Simulation summary

CsRbH<sub>2</sub>Po<sub>2</sub> in Amm2, no. 38 by r²SCAN+SOC -> density of states within about 0.4 eV of the Fermi level 0.300 states/eV per atom
cubic BP, uniaxial strain ε = +1% along [110] by r²SCAN (remark: without LO-TO splitting) -> highest zone-center phonon frequency 818 cm⁻¹ [experiment: unstrained BP (zinc blende, F-43m): highest zone-centre phonon 794 cm⁻¹ (300 K, Raman scattering)]
Ga<sub>2</sub>AsP in P-4m2, no. 115, 4/4 SL by r²SCAN -> mean lattice thermal conductivity at 300 K 31.93 W/(m K), lattice thermal conductivity across the c axis at 300 K 35.85 W/(m K), lattice thermal conductivity along the c axis at 300 K 24.09 W/(m K), mean lattice thermal conductivity at 300 K with a single isotope of each element 32.86 W/(m K) [experiment: GaP0.5As0.5 (alloy, F-43m): thermal conductivity 0.14 W/(cm K) (polycrystal, 273 K, Te-, Se- or Si-doped, n = 2-4e18 cm-3)]
YGe<sub>3</sub> in Cmcm, no. 63, uniaxial strain ε = -2% along [010] by r²SCAN -> lattice constant a 4.043 Å, lattice constant b 20.68 Å, lattice constant c 3.914 Å, density 6.228 g/cm³, mean distance to the nearest neighbour 2.598 Å, shortest distance from Y to its first shell of neighbours 2.960 Å
Cd<sub>2</sub>HgS<sub>2</sub>Se in P1, no. 1 by r²SCAN+D3(BJ) -> volume 22.8 Å³ per atom
Ba2HfS2Se2 in I4/mmm, -1.2% biaxial strain in the (001) plane by HSE -> lattice constant a 4.900 Å, lattice constant c 16.51 Å, density 5.656 g/cm³, mean distance to the nearest neighbour 2.750 Å, shortest distance from S to its first shell of neighbours 2.450 Å, longest distance from S to its first shell of neighbours 2.450 Å
Rb2BaSrI6 in R3 by GGA-PBEsol -> static dielectric constant 6.3
Zr5TiSn2 in I4/mmm by r²SCAN (remark: without LO-TO splitting) -> highest zone-center phonon frequency 206 cm⁻¹
Hf<sub>3</sub>TiC<sub>2</sub>N<sub>2</sub> in P4/mmm, no. 123 by PET-OMat-S (machine-learned potential) -> formation energy -1.42 eV per atom
Zn<sub>3</sub>S<sub>2</sub>Te in P3m1, no. 156 by GGA-PBEsol (remark: doubtful: the gap is so narrow that the bands may be inverted) -> hole mass (harmonic mean over directions) 0.208 m_e
SrScCuTe<sub>3</sub> in Cmcm, no. 63 by PET-OMAD-S (machine-learned potential) -> formation energy -1.12 eV per atom
Sc<sub>2</sub>Si<sub>2</sub>S<sub>7</sub> in C2/m, no. 12 by r²SCAN -> lowest optical phonon at the zone centre (negative if imaginary) -158.8 cm⁻¹, mean electronic relative permittivity 6.510, long-wavelength refractive index (mean over directions) 2.551
K2ThBr6 in #162, ε_[11-20] = +1%, uniaxial by PET-OMat-S+D3(BJ) (machine-learned potential) -> volume 39.5 Å³ per atom
GaAl<sub>3</sub>P<sub>3</sub>Sb in Cm, no. 8, uniaxial strain ε = -3% along [010] by HISS (remark: without LO-TO splitting) -> highest zone-center phonon frequency 445 cm⁻¹
CaY4 in I4/m by rev-vdW-DF2 -> volume 32.9 Å³ per atom
CdHg<sub>2</sub>Zn<sub>2</sub>Se<sub>5</sub> in I-4m2, no. 119, in the MgHg<sub>2</sub>Zn<sub>2</sub>Se<sub>5</sub> lattice by HSE03 -> computed smallest direct gap 0.843 eV
CdMg3TeSSe2 in Amm2, #38 by GGA-PBEsol -> hole mass (harmonic mean over directions) 0.336 m_e
HfSn<sub>3</sub>S<sub>6</sub>Se<sub>2</sub> in C2/m, no. 12 by AK13 -> mean electron effective mass 0.58 electron masses
ScPtPd2 in P4/mmm, at 15 GPa by r²SCAN -> lattice constant a 3.893 Å, lattice constant c 3.860 Å, density 12.85 g/cm³, mean distance to the nearest neighbour 2.741 Å, shortest distance from Sc to its first shell of neighbours 2.741 Å, longest distance from Sc to its first shell of neighbours 2.753 Å
LaSc<sub>2</sub>Ga<sub>3</sub> in P4/mmm, no. 123, under biaxial strain of +0.8% in the (001) plane by HISS -> computed band gap 0.00 eV
Ti<sub>2</sub>Ni<sub>3</sub>Pd<sub>3</sub> in C222, no. 21 by GGA-PBEsol (remark: doubtful: it relaxed to a cell whose proportions differ from the given one's by over 8%) -> bulk modulus 206 GPa
Mg2SiO4 in P-3m1, +2.4% uniaxial strain along [1-100] by MVS -> computed band gap 5.93 eV [experiment: unstrained Mg2SiO4 (forsterite, Pnma): optical gap 7.5 eV (single crystal, onset of absorption, possibly excitonic, band gap may be higher, optical transmission)]
AuAgIn<sub>4</sub> in P4/mmm, no. 123 by GGA-PBEsol -> lowest optical phonon at the zone centre (negative if imaginary) 53.96 cm⁻¹
Mo<sub>8</sub>SiGe<sub>3</sub> in P422, no. 89 by TM -> density of states within about 0.4 eV of the Fermi level 0.797 states/eV per atom